Relaxed structures from a DFT study of Sr on Ti's site in BaTiO3 (P4mm)

They can include metastable forms and reference structures, such as a clean host or a free molecule. Learned potentials proposed many of the starting structures, and made any amorphous part.

A periodic cell (Ba12O36SrTi11, charge -2), relaxed in r2SCAN with forces of up to 0.20 eV/Å left:
60
Lattice="-3.972 -7.944 -4.1134 3.972 -7.944 4.1134 -7.944 3.972 4.1134" pbc="T T T"
Ti -6.026 -5.956 -2.16
O -1.975 -11.968 -1.977
O -8.001 -5.928 -1.981
O -1.975 -8.212 -1.949
O -4.242 -5.941 -1.935
O -5.938 -9.91 0.007
Ba -3.99 -7.957 -0.014
Ba -7.951 -3.967 -0.036
Ba -3.965 -3.961 -0.013
Ba -0.02 -3.971 -0.021
O -2.018 -13.89 0.09
O -1.962 -9.976 0.115
O -9.942 -6.003 0.067
O -6.009 -5.932 0.122
O -5.914 -1.998 0.065
O -1.974 -1.933 0.135
O -1.991 -5.968 0.27
Ti -9.94 -6.021 1.947
Ti -5.901 -1.988 1.936
Ti -5.97 -9.93 1.996
O -3.945 -9.906 2.036
Ti -2.003 -9.937 1.964
O -5.944 -7.922 2.05
Ti -5.972 -5.955 1.962
Sr -9.944 -1.987 2.03
Ti -1.983 -1.978 2.013
O -2.037 -11.883 2.123
O -0.004 -9.87 2.081
O -1.997 -7.954 2.149
O 2.003 -7.888 2.139
O -7.924 -6.021 2.108
O -3.983 -5.98 2.146
Ti -2.001 -5.962 2.064
O 0.006 -5.963 2.127
O -5.906 -3.988 2.092
O -1.992 -3.979 2.134
O -3.927 -2.006 2.108
O 0.002 -2.05 2.08
O -5.912 0.017 2.082
O -2.033 -0.001 2.104
O 2.012 -11.647 2.176
O -7.683 -1.991 2.151
O -5.945 -9.929 3.845
Ba -7.954 -7.95 4.084
Ba -3.978 -7.946 4.078
Ba 0.003 -7.945 4.094
Ba -7.955 -3.97 4.087
Ba -3.956 -3.952 4.084
Ba -0.02 -3.96 4.099
Ba -3.954 -0.015 4.079
O -1.992 -5.978 4.211
O -5.968 -5.911 4.195
O -5.936 -1.981 4.229
Ti -2.005 -5.963 6.087
Ti -5.98 -5.893 6.067
Ti -5.969 -1.984 6.075
O -3.946 -5.891 6.211
O -1.976 -3.982 6.152
O -3.98 -1.981 6.162
Ba -3.988 -3.967 8.2

A periodic cell (Ba12O36SrTi11), relaxed in r2SCAN with forces of up to 0.16 eV/Å left:
60
Lattice="-3.972 -7.944 -4.1134 3.972 -7.944 4.1134 -7.944 3.972 4.1134" pbc="T T T"
Ti -6.153 -5.939 -2.063
Sr -2.052 -5.78 -2.077
O -1.959 -11.937 -1.997
O -2.105 -8.094 -1.975
O -3.47 -7.501 -2.033
O -7.943 -5.882 -2.006
O -5.963 -7.874 -1.919
Ba -3.98 -11.881 0
O -5.926 -9.914 0.04
Ba -7.932 -7.939 -0.014
Ba -0.065 -7.897 -0.046
Ba -7.973 -3.918 -0.011
Ba -0.062 -3.923 -0.029
O -5.892 -5.907 0.061
Ba -3.938 -3.848 0.096
O -5.897 -1.975 0.077
O -1.866 -13.887 0.225
O -1.961 -9.97 0.154
O -1.973 -1.877 0.189
Ba -4.011 -8.019 0.274
O -2.037 -5.951 0.283
Ti -9.983 -6.086 1.898
Ti -5.932 -1.927 1.944
Ti -6.039 -9.94 2.019
Ti -1.982 -9.907 2.005
O -8.015 -5.874 2.05
Ti -5.948 -5.892 1.965
O -3.897 -10.005 2.112
O 0.003 -9.784 2.079
O -6.012 -7.883 2.063
O 1.966 -7.84 2.067
Ti -1.986 -5.899 2.083
O 0.02 -5.924 2.139
O -5.926 -3.961 2.083
O 0.028 -2.109 2.094
O -7.739 -1.972 2.087
O -3.918 -1.96 2.125
Ti -1.953 -1.893 2.053
O -5.901 0.043 2.076
O -1.766 -11.985 2.168
O 1.931 -11.548 2.212
O -2 -7.954 2.173
O -4.017 -5.947 2.17
O -1.991 -3.978 2.152
O -5.995 -9.91 3.857
Ba -7.975 -7.879 4.008
Ba -3.971 -3.915 4.049
Ba -3.998 -7.935 4.068
Ba 0.014 -7.913 4.1
O -6.023 -5.88 4.13
O -1.975 -5.966 4.201
O -5.981 -1.934 4.188
O -5.991 1.942 4.155
Ti -6.064 -5.829 5.98
Ti -5.999 -1.969 6.006
O -3.954 -5.926 6.112
Ti -2.091 -5.949 6.056
O -1.986 -3.991 6.145
O -3.997 -1.967 6.112
Ba -4.029 -4.006 7.975

A periodic cell (Ba26O78SrTi25, charge -2), relaxed in r2SCAN with forces of up to 0.10 eV/Å left:
130
Lattice="11.9159 3.972 0 0 11.9159 -4.1134 3.972 0 12.3402" pbc="T T T"
O 6.009 13.901 -4.049
Ti 1.99 9.867 -2.199
Ti 5.957 9.943 -2.167
Ti 9.924 9.942 -2.156
Ti 9.943 13.912 -2.172
O 1.995 7.889 -2.007
O 5.977 7.93 -2.014
O 4.016 9.873 -2.038
O 7.962 9.902 -2.013
O 11.917 9.915 -2.009
O 1.998 11.646 -1.956
O 6.024 11.879 -2.032
O 9.93 11.898 -2.012
O 11.903 13.847 -2.035
O 8.011 13.88 -1.992
O 1.997 1.986 -0.281
Ba 3.978 3.975 -0.051
Ba 7.942 3.975 -0.051
Ba 3.983 7.957 -0.039
Ba 7.931 7.96 -0.04
Ba 11.915 7.953 -0.047
Ba 4.003 11.917 -0.015
Ba 7.948 11.928 -0.023
Ba 11.912 11.929 -0.038
O 1.988 5.997 0.069
O 5.953 5.966 0.088
O 9.89 5.968 0.055
O 1.995 9.901 0.134
O 5.96 9.941 0.099
O 9.931 9.941 0.095
O 9.955 13.918 0.109
Ti 6.034 1.993 1.934
Ti 1.985 6.036 1.926
Ti 5.947 5.964 1.944
Ti 9.858 5.961 1.921
Ti 9.931 9.931 1.944
Sr 1.988 1.996 2.024
Ti 1.988 9.945 1.962
Ti 5.963 9.931 1.958
Ti 9.93 13.9 1.961
O 6.011 4.006 2.078
O 9.885 3.955 2.077
O 4 6.032 2.088
O 7.891 5.993 2.121
O 5.97 7.975 2.092
O 9.873 7.994 2.083
O 3.987 9.955 2.105
O 7.94 9.969 2.099
O 11.885 10.001 2.086
O 5.962 11.916 2.101
O 9.923 11.942 2.102
O 11.92 13.927 2.108
O 4.254 1.978 2.167
O 1.991 4.259 2.181
O 11.638 5.983 2.167
O 1.99 8.015 2.151
Ba 3.999 3.986 4.101
Ba 7.939 3.971 4.095
Ba 11.905 3.965 4.093
Ba 3.978 7.959 4.087
Ba 7.936 7.953 4.081
Ba 11.9 7.969 4.096
Ba 3.989 11.922 4.091
Ba 7.944 11.926 4.075
Ba 11.917 11.933 4.087
O 5.947 5.964 4.222
O 5.965 9.914 4.208
O 9.937 9.935 4.225
O 9.964 13.907 4.212
O 13.914 13.914 4.24
O 6.015 1.993 4.266
O 9.882 5.967 4.255
O 13.902 9.986 4.262
O 1.977 1.997 4.39
Ti 5.962 1.986 6.135
Ti 5.962 5.964 6.074
Ti 9.929 5.956 6.082
Ti 5.959 9.931 6.066
Ti 9.933 9.933 6.073
Ti 13.905 9.934 6.082
O 5.968 11.886 6.144
Ti 9.924 13.905 6.066
Ti 13.897 13.904 6.078
O 3.981 2 6.249
O 7.977 2.004 6.225
O 5.961 3.997 6.212
O 9.935 3.984 6.223
O 3.976 5.967 6.222
O 7.937 5.967 6.231
Ti 13.903 5.964 6.176
O 5.962 7.944 6.199
O 9.931 7.96 6.223
O 3.985 9.939 6.22
O 7.956 9.938 6.216
O 11.915 9.941 6.223
O 9.938 11.918 6.219
O 13.912 11.933 6.243
O 11.939 13.909 6.208
O 13.903 3.977 6.266
O 11.892 5.972 6.254
O 13.9 7.975 6.26
O 5.978 1.99 8.235
Ba 3.987 3.975 8.205
Ba 7.941 3.968 8.192
Ba 11.911 3.974 8.208
Ba 3.973 7.935 8.187
Ba 7.951 7.935 8.184
Ba 11.911 7.952 8.21
Ba 3.976 11.917 8.177
Ba 7.955 11.918 8.177
Ba 11.932 11.915 8.19
O 5.958 5.975 8.314
O 9.921 5.96 8.338
O 13.879 5.967 8.34
O 5.967 9.894 8.277
O 9.94 9.932 8.32
O 13.905 9.935 8.34
O 13.915 13.907 8.317
Ti 5.952 1.984 10.215
Ti 5.96 5.951 10.171
Ti 9.93 5.97 10.183
Ti 13.899 5.966 10.2
O 3.949 1.986 10.259
O 7.991 1.985 10.261
O 5.966 3.995 10.261
O 9.935 3.973 10.332
O 13.914 3.979 10.343
O 7.955 5.945 10.33
O 11.911 5.952 10.319
O 13.911 7.941 10.341

A periodic cell (Ba26O78SrTi25), relaxed in r2SCAN with forces of up to 0.10 eV/Å left:
130
Lattice="11.9159 3.972 0 0 11.9159 -4.1134 3.972 0 12.3402" pbc="T T T"
O 6.021 13.903 -4.027
O 1.983 11.374 -2.893
Ti 5.916 9.967 -2.122
Ti 9.891 9.963 -2.147
Ti 9.911 13.928 -2.133
O 1.98 7.929 -1.981
O 5.942 7.923 -1.989
O 7.961 9.901 -1.998
O 11.921 9.922 -1.984
O 6.027 11.873 -1.999
O 9.942 11.892 -1.992
O 8.01 13.866 -1.977
O 3.98 9.915 -1.908
O 11.92 13.883 -1.904
Ti 1.942 9.732 -1.783
O 1.988 2.031 -0.284
Ba 7.918 3.968 -0.059
Ba 3.958 3.944 -0.035
Ba 3.997 7.91 0.046
Ba 7.914 7.949 -0.036
Ba 11.896 7.923 -0.028
O 1.981 10.046 0.05
Ba 7.942 11.926 0
O 5.936 5.945 0.113
O 1.971 5.971 0.086
O 9.854 5.958 0.07
O 5.963 9.931 0.116
O 9.912 9.924 0.122
Ba 4.07 11.931 0.099
Ba 11.85 11.877 0.055
O 9.923 13.912 0.142
Ti 1.981 5.923 1.949
Ti 9.844 5.948 1.933
Sr 1.966 1.754 2.018
Ti 6.016 1.992 1.96
Ti 5.947 5.934 1.963
Ti 5.966 9.908 1.968
Ti 9.914 9.893 1.97
Ti 9.886 13.885 2
O 9.856 3.943 2.098
O 5.988 3.984 2.107
O 1.97 4.118 2.116
O 3.962 5.983 2.117
O 7.862 5.971 2.141
O 1.973 8.026 2.083
O 5.938 7.961 2.105
O 9.853 7.967 2.098
Ti 1.965 9.926 2.127
O 7.917 9.949 2.117
O 3.952 9.953 2.099
O 11.873 9.953 2.111
O 5.944 11.918 2.106
O 9.914 11.938 2.119
O 11.93 13.929 2.103
O 4.226 1.921 2.171
O 11.63 5.927 2.173
Ba 3.976 3.943 4.103
Ba 7.912 3.966 4.125
Ba 3.96 7.921 4.098
Ba 7.922 7.928 4.101
Ba 11.898 7.918 4.089
Ba 3.958 11.941 4.093
Ba 7.943 11.93 4.072
Ba 11.895 11.896 4.092
Ba 11.794 3.977 4.21
O 5.941 9.912 4.166
O 9.917 9.908 4.215
O 13.89 9.951 4.234
O 9.965 13.913 4.194
O 13.9 13.891 4.164
O 6.005 2.001 4.288
O 5.926 5.988 4.271
O 9.853 5.971 4.283
O 1.957 1.912 4.372
Ti 5.945 9.945 5.97
Ti 9.905 13.926 6.043
Ti 5.942 5.95 6.119
Ti 9.889 5.972 6.116
Ti 9.936 9.921 6.054
Ti 13.902 9.911 6.07
O 5.952 11.906 6.13
Ti 13.863 13.888 6.067
Ti 5.937 1.985 6.176
O 7.965 2.007 6.248
O 5.942 4.024 6.232
O 9.914 4 6.235
Ti 13.869 5.945 6.176
O 3.946 5.987 6.24
O 9.897 7.973 6.243
O 13.886 7.968 6.232
O 11.899 9.93 6.218
O 3.978 9.957 6.209
O 7.92 9.959 6.214
O 9.962 11.917 6.182
O 13.905 11.941 6.218
O 11.956 13.903 6.19
O 3.962 2.005 6.251
O 13.883 3.978 6.289
O 7.901 5.998 6.266
O 11.869 5.982 6.259
O 5.938 8.034 6.302
Ba 8.079 11.952 8.085
O 5.963 2.001 8.221
Ba 3.952 3.979 8.209
Ba 7.921 3.977 8.209
Ba 11.877 3.994 8.22
Ba 3.948 7.957 8.222
Ba 7.92 7.978 8.233
Ba 11.879 7.976 8.213
Ba 11.926 11.912 8.19
O 5.932 6.001 8.339
O 9.883 5.985 8.344
O 13.852 5.982 8.32
O 13.899 9.947 8.345
O 13.918 13.899 8.338
O 9.905 9.932 8.361
O 5.954 10.2 8.53
Ti 5.908 1.944 10.231
O 3.933 1.985 10.249
O 7.995 1.983 10.247
O 5.951 4.003 10.246
Ti 5.918 5.876 10.195
Ti 9.884 5.996 10.19
Ti 13.841 5.998 10.172
O 9.929 3.963 10.326
O 13.867 3.966 10.286
O 11.89 5.961 10.314
O 13.896 7.928 10.337
O 7.932 5.954 10.352
Ba 15.739 4.001 12.196

A periodic cell (Ba12O36SrTi11), relaxed in HSE06 with forces of up to 0.17 eV/Å left:
60
Lattice="-3.972 -7.944 -4.1134 3.972 -7.944 4.1134 -7.944 3.972 4.1134" pbc="T T T"
Ti -6.012 -5.969 -2.195
O -1.963 -11.921 -1.967
O -8.011 -5.919 -1.978
O -3.922 -9.965 -1.898
O -4.25 -5.981 -1.921
Ti -2.035 -10.134 -1.787
Ba -7.826 -3.935 -0.167
O -5.966 -9.902 0.024
O -1.95 -9.804 0.032
Ba -7.946 -7.935 -0.006
Ba -3.967 -3.975 -0.022
Ba -0.032 -3.968 -0.003
O -2.024 -13.889 0.097
Ba -4.123 -7.944 0.092
O -5.895 -1.972 0.058
O -6.036 -5.913 0.174
O -1.954 -1.978 0.176
O -1.965 -6.046 0.252
O -9.894 -5.668 0.345
O -9.911 -4.52 1.232
Ti -5.919 -1.984 1.948
O -1.987 -11.844 2.038
Ti -6.066 -9.933 2.028
O -3.873 -9.898 2.024
O -5.954 -7.903 2.037
Ti -6.034 -5.935 1.984
Ti -2.042 -5.941 2.021
Sr -9.935 -2.213 2.024
Ti -2.023 -1.96 2.047
O 2.011 -11.757 2.135
O -7.955 -9.911 2.073
Ti -2.004 -9.881 2.053
O 0.032 -9.889 2.086
O 1.983 -7.879 2.101
O -3.955 -5.982 2.136
O 0.038 -5.941 2.131
O -5.886 -3.967 2.115
O -1.981 -4.003 2.126
O -7.672 -1.997 2.149
O -3.918 -1.997 2.118
O -2.051 -0.005 2.109
O -1.952 -7.969 2.167
O -7.921 -5.972 2.248
O -5.911 0.062 2.17
O -5.912 -9.887 3.827
Ba 3.837 -7.954 3.998
Ba 0.016 -7.957 4.095
Ba -4.013 -7.949 4.068
Ba -0.077 -3.974 4.144
Ba -3.978 -3.949 4.072
Ba -7.894 -7.984 4.157
O -1.992 -5.993 4.199
Ba -7.836 -3.981 4.193
O -5.924 -5.936 4.254
O -5.936 -1.96 4.258
Ti -2.004 -5.944 5.979
Ti -5.963 -6.001 6.08
O -1.992 -3.979 6.128
Ti -6.018 -2.036 6.068
O -3.924 -5.925 6.258

A periodic cell (Ba12O36SrTi11, charge -2), relaxed in HSE06 with forces of up to 0.19 eV/Å left:
60
Lattice="-3.972 -7.944 -4.1134 3.972 -7.944 4.1134 -7.944 3.972 4.1134" pbc="T T T"
Ti -6.016 -5.961 -2.18
O -1.972 -11.968 -1.963
O -7.997 -5.928 -1.979
O -1.97 -8.222 -1.938
O -4.253 -5.938 -1.927
Ba -7.958 -3.975 -0.076
O -5.94 -9.91 0.042
Ba -4.013 -7.975 -0.019
Ba -3.982 -3.948 -0.025
O -2.017 -13.892 0.109
O -1.955 -9.974 0.14
O -9.939 -6.005 0.093
O -6.01 -5.928 0.144
O -5.913 -1.997 0.088
O -1.975 -1.937 0.169
O -1.987 -5.965 0.275
Ti -2.007 -9.938 1.943
Ti -9.946 -6.011 1.928
Ti -5.979 -5.953 1.942
Ti -5.915 -1.988 1.92
Ti -5.984 -9.934 2.009
O -3.933 -9.901 2.039
O -5.936 -7.915 2.048
Ti -2.004 -5.962 2.038
Sr -9.945 -1.987 2.02
Ti -1.991 -1.981 2.002
O -2.038 -11.875 2.126
O 0.001 -9.865 2.089
O -7.913 -6.02 2.12
O -3.974 -5.981 2.145
O 0.006 -5.963 2.132
O -5.901 -3.99 2.088
O -2 -3.983 2.141
O 0 -2.052 2.094
O -3.927 -2.008 2.122
O -5.906 0.02 2.079
O -2.037 -0.006 2.113
O 2.019 -11.636 2.188
O -2 -7.949 2.151
O 2.008 -7.888 2.156
O -7.675 -1.99 2.162
O -5.941 -9.929 3.841
Ba -7.95 -7.942 4.045
Ba -3.984 -7.94 4.041
Ba 0.001 -7.946 4.073
Ba -7.932 -3.987 4.085
Ba -3.964 -3.951 4.081
Ba -0.029 -3.956 4.082
Ba -7.941 0.024 4.093
Ba -3.966 -0.016 4.075
O -1.991 -5.981 4.229
O -5.964 -5.907 4.214
O -5.941 -1.982 4.257
Ti -5.987 -5.903 6.044
Ti -2.005 -5.968 6.061
Ti -5.98 -1.983 6.058
O -3.932 -5.891 6.221
O -1.969 -3.986 6.151
O -3.981 -1.981 6.172
Ba -3.986 -3.981 8.166

A periodic cell (Ba12O36SrTi11, charge -1, net moment 1 μB), relaxed in HSE06 with forces of up to 0.13 eV/Å left:
60
Lattice="-3.972 -7.944 -4.1134 3.972 -7.944 4.1134 -7.944 3.972 4.1134" pbc="T T T"
Ti -6.024 -5.956 -2.186
O -1.971 -11.948 -1.966
O -3.941 -9.889 -2.013
O -8.012 -5.912 -1.977
O -4.254 -5.979 -1.948
Ba -7.945 -3.978 -0.093
Ba -3.969 -3.942 -0.056
Ba -0.014 -11.925 -0.012
O -5.943 -9.891 0.033
Ba -4.024 -7.977 0.015
O -2.031 -13.887 0.103
O -1.985 -9.956 0.15
O -5.988 -5.903 0.143
O -5.919 -2.002 0.089
O -1.974 -1.948 0.168
O -1.999 -5.974 0.28
Ti -2.016 -9.929 1.944
Ti -10.048 -6.08 1.897
Ti -5.847 -5.922 1.943
Ti -5.933 -1.995 1.912
Ti -5.996 -9.981 2.016
O -3.957 -9.873 2.046
Ti -1.939 -5.957 2.041
Sr -9.947 -2.063 2.026
Ti -2.046 -1.966 2.008
O -2.032 -11.873 2.11
O 1.998 -11.673 2.145
O 0.004 -9.866 2.087
O 2.004 -7.878 2.148
O -6.037 -7.83 2.056
O -7.961 -6.021 2.117
O -3.986 -5.961 2.138
O 0 -5.954 2.133
O -9.555 -4.333 2.128
O -5.935 -3.978 2.108
O -1.966 -3.97 2.142
O -3.927 -2.016 2.118
O -5.893 0.028 2.066
O -2.063 -0.004 2.105
O -1.998 -7.935 2.161
O -7.679 -1.93 2.164
O -5.96 -9.902 3.843
Ba -3.994 -7.949 4.057
Ba -0.003 -7.949 4.075
Ba -7.903 -3.971 4.149
Ba -3.953 -3.954 4.086
Ba -0.035 -3.953 4.108
Ba -7.977 0.007 4.059
Ba -3.956 -0.011 4.063
O -1.999 -5.969 4.225
O -5.963 -5.893 4.218
O -6.01 1.911 4.184
O -5.938 -1.969 4.269
Ti -5.982 -5.926 6.044
Ti -2.013 -6.005 6.057
Ti -5.95 -1.992 6.067
O -3.943 -5.9 6.213
O -1.991 -3.955 6.152
O -3.989 -1.979 6.17
Ba -4.026 -3.986 8.143

A periodic cell (Ba12O36SrTi11), relaxed in DD-RSH-CAM with forces of up to 0.17 eV/Å left:
60
Lattice="-3.972 -7.944 -4.1134 3.972 -7.944 4.1134 -7.944 3.972 4.1134" pbc="T T T"
Ti -6.013 -5.975 -2.199
O -1.959 -11.923 -1.967
O -8.023 -5.916 -1.984
O -3.917 -9.974 -1.887
O -4.254 -5.99 -1.931
Ti -2.049 -10.134 -1.781
Ba -7.847 -3.931 -0.17
Ba 0.04 -11.956 0.042
O -5.973 -9.9 0.019
O -1.941 -9.826 0.043
Ba -3.968 -3.982 -0.023
Ba -0.03 -3.96 -0.007
O -2.026 -13.901 0.101
Ba -4.122 -7.938 0.093
O -5.894 -1.979 0.062
O -6.044 -5.914 0.176
O -1.943 -1.974 0.199
O -1.957 -6.036 0.26
O -9.889 -5.623 0.397
O -9.902 -4.499 1.296
Ti -5.921 -1.996 1.935
O -1.985 -11.849 2.05
Ti -6.081 -9.938 2.023
O -3.851 -9.897 2.024
Ti -2.006 -9.886 2.045
O -5.954 -7.905 2.036
Ti -6.04 -5.941 1.976
Ti -2.047 -5.941 2.022
Sr -9.933 -2.178 2.02
O 2.016 -11.741 2.133
O -7.95 -9.912 2.07
O 0.047 -9.889 2.083
O 1.991 -7.885 2.107
O -3.945 -5.988 2.136
O 0.044 -5.943 2.131
O -5.889 -3.962 2.103
O -1.982 -4.007 2.132
O -7.667 -1.993 2.143
O -3.922 -1.997 2.12
Ti -2.036 -1.964 2.053
O -2.051 -0.006 2.109
O -1.953 -7.972 2.161
O -5.912 0.07 2.151
O -7.898 -5.982 2.252
O -5.915 -9.904 3.823
Ba 3.849 -7.957 4.001
Ba -4.019 -7.956 4.055
Ba 0.016 -7.967 4.085
Ba -3.987 -3.952 4.068
Ba -3.982 0.016 4.103
O -1.992 -5.997 4.182
O -5.919 -5.931 4.247
Ba -7.849 -3.977 4.184
Ba -0.074 -3.978 4.151
O -5.938 -1.959 4.277
Ti -2.009 -5.955 5.95
Ti -5.966 -5.989 6.064
O -1.993 -3.981 6.111
Ti -6.025 -2.036 6.076
O -3.912 -5.919 6.255

A periodic cell (Ba12O36SrTi11, charge -2), relaxed in DD-RSH-CAM with forces of up to 0.15 eV/Å left:
60
Lattice="-3.972 -7.944 -4.1134 3.972 -7.944 4.1134 -7.944 3.972 4.1134" pbc="T T T"
Ti -6.021 -5.962 -2.181
O -1.976 -11.971 -1.968
O -8.001 -5.93 -1.978
O -1.974 -8.231 -1.95
O -4.262 -5.94 -1.934
Ba -7.954 -3.972 -0.072
O -5.937 -9.912 0.044
Ba -4.013 -7.973 -0.017
Ba -3.982 -3.952 -0.026
O -2.024 -13.895 0.118
O -1.958 -9.971 0.149
O -9.94 -6.013 0.098
O -5.904 -1.995 0.093
O -6.008 -5.931 0.154
O -1.976 -1.94 0.185
O -1.986 -5.963 0.283
Ti -2.008 -9.94 1.944
Ti -9.949 -6.016 1.924
Ti -5.981 -5.954 1.944
Ti -5.91 -1.99 1.915
Ti -5.985 -9.933 2.004
O -3.929 -9.902 2.042
Ti -2.006 -5.963 2.036
Sr -9.942 -1.986 2.019
Ti -1.992 -1.98 2.006
O -2.038 -11.875 2.125
O 0.004 -9.861 2.087
O -5.937 -7.914 2.05
O 2.003 -7.885 2.149
O -7.912 -6.021 2.117
O -3.973 -5.978 2.149
O 0.009 -5.963 2.13
O -5.898 -3.991 2.091
O -1.995 -3.984 2.142
O 0.002 -2.054 2.093
O -3.924 -2.007 2.123
O -5.902 0.022 2.078
O -2.036 -0.006 2.114
O 2.013 -11.625 2.178
O -1.995 -7.949 2.152
O -7.663 -1.989 2.156
O -5.941 -9.929 3.833
Ba -7.957 -7.946 4.044
Ba -3.985 -7.942 4.043
Ba 0.003 -7.945 4.075
Ba -7.944 -3.984 4.071
Ba -0.026 -3.956 4.087
Ba -3.96 -3.95 4.079
Ba -7.95 0.023 4.08
Ba -3.959 -0.018 4.076
O -1.989 -5.979 4.229
O -5.967 -5.9 4.222
O -5.943 -1.982 4.272
Ti -5.989 -5.897 6.04
Ti -2.005 -5.967 6.052
O -1.969 -3.986 6.15
Ti -5.977 -1.982 6.066
O -3.929 -5.89 6.217
O -3.977 -1.982 6.169
Ba -3.989 -3.978 8.163

A periodic cell (Ba12O36SrTi11, charge -1, net moment 1 μB), relaxed in DD-RSH-CAM with forces of up to 0.24 eV/Å left:
60
Lattice="-3.972 -7.944 -4.1134 3.972 -7.944 4.1134 -7.944 3.972 4.1134" pbc="T T T"
Ti -6.027 -5.959 -2.182
O -1.972 -11.946 -1.967
O -3.958 -9.916 -2.019
O -4.266 -5.968 -1.959
O -8.011 -5.915 -1.975
Ba -7.949 -3.987 -0.091
Ba -3.966 -3.937 -0.061
Ba -0.019 -11.928 -0.005
O -5.943 -9.888 0.042
Ba -4.023 -7.983 0.001
O -2.038 -13.884 0.114
O -5.911 -2.006 0.093
O -1.987 -9.956 0.162
O -5.974 -5.904 0.154
O -1.976 -1.95 0.186
O -1.995 -5.972 0.287
Ti -2.016 -9.929 1.944
Ti -10.068 -6.072 1.894
Ti -5.821 -5.928 1.943
Ti -5.928 -2.001 1.909
Ti -6.001 -9.981 2.014
O -3.955 -9.878 2.047
Ti -1.934 -5.955 2.042
Sr -9.935 -2.058 2.034
Ti -2.051 -1.971 2.013
O -2.034 -11.871 2.113
O 1.999 -11.648 2.137
O 0.007 -9.86 2.086
O 2.001 -7.871 2.146
O -6.028 -7.823 2.063
O -7.951 -6.043 2.115
O -3.979 -5.96 2.14
O 0 -5.956 2.129
O -9.609 -4.349 2.128
O -5.93 -3.986 2.105
O -1.974 -3.971 2.146
O -3.931 -2.011 2.122
O -5.896 0.03 2.059
O -2.064 -0.006 2.108
O -1.995 -7.934 2.158
O -7.664 -1.942 2.155
O -5.956 -9.899 3.822
Ba -7.98 -0.003 4.046
Ba -3.984 -7.955 4.056
Ba 0.001 -7.945 4.073
Ba -7.911 -3.971 4.139
Ba -0.035 -3.959 4.109
Ba -3.949 -3.94 4.094
Ba -3.955 -0.013 4.063
O -1.997 -5.967 4.23
O -5.956 -5.883 4.216
O -6.023 1.901 4.186
O -5.943 -1.968 4.281
Ti -5.981 -5.91 6.033
Ti -2.004 -6.003 6.054
O -1.988 -3.949 6.148
Ti -5.948 -1.982 6.071
O -3.936 -5.898 6.206
O -3.989 -1.975 6.174
Ba -4.029 -3.977 8.138

A periodic cell (Ba12O36SrTi11), relaxed in r2SCAN with forces of up to 0.24 eV/Å left:
60
Lattice="-3.972 -7.944 -4.1134 3.972 -7.944 4.1134 -7.944 3.972 4.1134" pbc="T T T"
Ti -6.012 -5.955 -2.175
O -1.961 -11.935 -1.986
O -8.009 -5.919 -1.977
O -3.929 -9.955 -1.925
O -4.22 -5.989 -1.945
Ti -2.038 -10.124 -1.792
Ba -7.818 -3.92 -0.131
O -5.967 -9.903 -0.007
O -1.954 -9.811 0.041
Ba -7.942 -7.919 0.008
Ba -3.953 -3.989 -0.011
Ba -0.03 -3.962 -0.008
O -2.03 -13.888 0.073
Ba 0.033 -11.958 0.06
Ba -4.102 -7.929 0.095
O -6.019 -5.909 0.141
O -5.896 -1.968 0.056
O -1.965 -1.977 0.126
O -1.96 -6.032 0.248
O -9.895 -5.69 0.301
O -9.912 -4.517 1.214
O -1.98 -11.857 2.043
Ti -6.044 -9.935 2.038
O -3.889 -9.896 2.03
O -5.955 -7.903 2.046
Ti -6.026 -5.945 1.999
Ti -2.046 -5.936 2.048
Sr -9.929 -2.256 2.026
Ti -5.914 -1.986 2.002
O 2.007 -11.803 2.116
O -7.952 -9.908 2.061
Ti -2.001 -9.876 2.104
O 0.029 -9.902 2.085
O 1.975 -7.9 2.084
O -3.954 -5.975 2.147
O 0.036 -5.934 2.123
O -5.893 -3.956 2.108
O -1.971 -3.989 2.124
O -7.699 -1.985 2.133
O -3.926 -1.992 2.108
Ti -2.02 -1.962 2.061
O -2.04 0 2.091
O -1.955 -7.958 2.162
O -7.918 -5.967 2.22
O -5.911 0.072 2.18
O -5.921 -9.891 3.862
Ba 3.831 -7.933 4.003
Ba 0.008 -7.96 4.108
Ba -4.012 -7.949 4.112
Ba -3.979 -3.959 4.094
O -1.984 -5.989 4.19
O -5.934 -5.941 4.221
Ba -7.867 -3.979 4.186
Ba -0.053 -3.969 4.156
O -5.934 -1.965 4.226
Ti -2.011 -5.94 6.003
Ti -5.975 -6.017 6.1
O -1.985 -3.973 6.136
Ti -6.017 -2.035 6.086
O -3.935 -5.923 6.247
